Calculated properties

| formula | symmetry | theory | result | experimental value |
|---|---|---|---|---|
| Bi2W3O10(TeO3)2 | C2/c | first-order quasi-harmonic phonons in HSE06 (with r²SCAN's k-mesh correction) | HSE06 volume at room temperature including vibrational effects 14.29 Å³ per atom; fraction of the positive contribution to thermal expansion canceled by modes with negative Grüneisen parameters at room temperature (HSE06) 7 % | - |
| CaYCu4Si4 | P4/mmm | first-order quasi-harmonic phonons in HSE06 (with r²SCAN's k-mesh correction) | HSE06 volume at room temperature including vibrational effects 16.22 Å³ per atom; fraction of the positive contribution to thermal expansion canceled by modes with negative Grüneisen parameters at room temperature (HSE06) 0.00 % | - |
| magnesium cadmium zinc selenide (MgCd2ZnSe4) | I-4 | first-order quasi-harmonic phonons in HSE06 (with r²SCAN's k-mesh correction) | HSE06 volume at room temperature including vibrational effects 26.95 Å³ per atom; fraction of the positive contribution to thermal expansion canceled by modes with negative Grüneisen parameters at room temperature (HSE06) 30 % | - |
| yttrium phosphide (YP5) | P21/m | first-order quasi-harmonic phonons in HSE06 (with r²SCAN's k-mesh correction) | HSE06 volume at room temperature including vibrational effects 20.37 Å³ per atom; fraction of the positive contribution to thermal expansion canceled by modes with negative Grüneisen parameters at room temperature (HSE06) 3 % | - |
| coesite (SiO2) | - | first-order quasi-harmonic phonons in HSE06 (with r²SCAN's k-mesh correction) | HSE06 volume at room temperature including vibrational effects 11.65 Å³ per atom; fraction of the positive contribution to thermal expansion canceled by modes with negative Grüneisen parameters at room temperature (HSE06) 96 % | volume 11.39 Å³/atom (diffraction) |
| CuPN2 | I-42d | first-order quasi-harmonic phonons in HSE06 (with r²SCAN's k-mesh correction) | HSE06 volume at room temperature including vibrational effects 9.72 Å³ per atom; fraction of the positive contribution to thermal expansion canceled by modes with negative Grüneisen parameters at room temperature (HSE06) 0.00 %; coefficient of thermal expansion α_a at room temperature calculated with the HSE06 hybrid functional 13.0 ppm/K; HSE06 α_b at room temperature 13.0 ppm/K; HSE06 α_c at room temperature -3.8 ppm/K; minimum linear thermal expansion coefficient over all directions at room temperature (HSE06) -3.8 ppm/K | - |